First-principles data

formula  space group  system  theory  result  observed
Hf1 Mg4 N4  Pnnm  -  r2SCAN+rVV10  magnetic moment per atom 0.00 μ_B/atom  -
C2 Nb7  P21  -  r²SCAN  density ρ 7.90 g cm⁻³; formation energy ΔEcp relative to the most competing phases 150 meV/atom; E_coh per atom 6.94 eV/atom; density of states at the Fermi level 0.68 per eV per atom  -
Mo1 N5 Ta2  P2/c  -  r²SCAN  cell volume per atom 12.6 Å^3/atom  -
Mg1 O3 Si1  R-3  nonmagnetic calculation  r²SCAN  cell volume per atom 14.0 Å^3/atom  Mg1 O3 Si1 (Pbca): volume = 10.41 Å³/atom (diffraction)
Mg2 O12 Zr5  P-1  -  r²SCAN  magnetic moment per atom 0.00 μ_B/atom  -
Ca1 F2  P42/mnm  (1 0 0) facet  r²SCAN  surface energy per unit area 0.67 J/m^2  Ca1 F2 (fluorite, Fm-3m): surface energy = 0.45 J/m² (controlled cleavage)
BiCoGaO6  P42nm  -  r2SCAN+U+rVV10  formation energy per atom -1.24 eV/atom  -
CoMn2O5  P-1  -  r2SCAN+U  magnetic moment per atom 0.38 μ_B/atom  -
Hg1 Mg2 Te4 Zn1  I-4  (1 0 2) facet  r2SCAN+rVV10  surface energy per unit area 0.40 J/m^2  -
As2 Ni1 S4  P21/c  -  r2SCAN+rVV10  cell volume per atom 20.6 Å^3/atom  -
MnFeSnSe3  P21/m  -  r2SCAN+rVV10  cell volume per atom 22.4 Å^3/atom  -
In4 Pt1  Im-3m  -  r²SCAN  cell volume per atom 25.3 Å^3/atom  -